SevenNet-0 (machine-learned potential) run on AlB2-type scandium diboride finished: formation energy = -0.88 eV per atom [experimental value: formation enthalpy -307 kJ/mol (298 K, solute-solvent drop calorimetry)]
r²SCAN+rVV10 run on δ-Al₃Pd₂ finished: formation energy = -0.79 eV per atom
vdW-DF2 run on Ca₂O₈SnTi₂ (space group C2/m) (remark: doubtful: it includes the strain energy of another functional's geometry) finished: formation energy = -3.08 eV per atom
SOGGA run on GeLa₆Se₅ (space group C2/m) (remark: doubtful: it includes the strain energy of another functional's geometry) finished: formation energy = -1.82 eV per atom